Computed values

compound  symmetry  case  experimental value  theory  remark  result
AuGaF4  Cmmm  -  -  PBE+D3(BJ)  -  lattice constant a 7.661 Å; cell length c 2.980 Å; density ρ 6.248 g/cm3
PbCdS2  P3m1  -  -  DFT (PBE)  -  lattice constant a 4.259 Å; cell length c 7.819 Å; density ρ 5.188 g/cm3; avg. NN distance r_NN 2.641 Å; minimum first-shell distance around S 2.572 Å; longest S bond length in the first coordination shell 2.787 Å
rock-salt TiN  -  -  C44 163 GPa (cubic), Poisson's ratio 0.19 (cubic), longitudinal speed of sound 9.4 km/s (Brillouin scattering), transverse speed of sound 5.72 km/s (Brillouin scattering), Debye temperature 636 K (rock-salt (B1))  DFT-LDA  -  elastic modulus C44 179.9 GPa; ν_H 0.225; polycrystalline P-wave velocity 10.38 km/s; polycrystalline transverse sound velocity 6.181 km/s; Debye temperature from elastic constants 976.0 K
TaNbMo2Ni12  Pmm2  -2.25% isotropic strain within the (001) plane  -  MACE-MPA-0 (machine-learned potential)  -  strain energy 15.10 meV per atom; mean in-plane stress σ_∥ (positive = tensile) -9.050 GPa
cinnabar HgTe  P3121  same cell size and shape as CdTe  unstrained HgTe (F-43m): band gap 0 eV (a semimetal, at an unstated temperature)  GW (G0W0@PBE)  -  calculated E_gap 0.65 eV
CaMgPt3O8  R3m  -  -  SevenNet-0 (machine-learned potential)  -  wavenumber of the lowest-lying optical phonon at the Brillouin zone centre (negative if imaginary) 69.38 cm^-1
HfW2Si6  C2/m  -  -  PET-OMat-S (machine-learned potential)  without LO-TO splitting  highest-frequency Γ mode without LO–TO splitting 393 cm^-1
SnPtSe4  P2/c  uniaxially strained by -1.6% along [010]  -  rev-vdW-DF2  doubtful: the gap is so narrow that the bands may be crossed or inverted  calculated E_gap 0.09 eV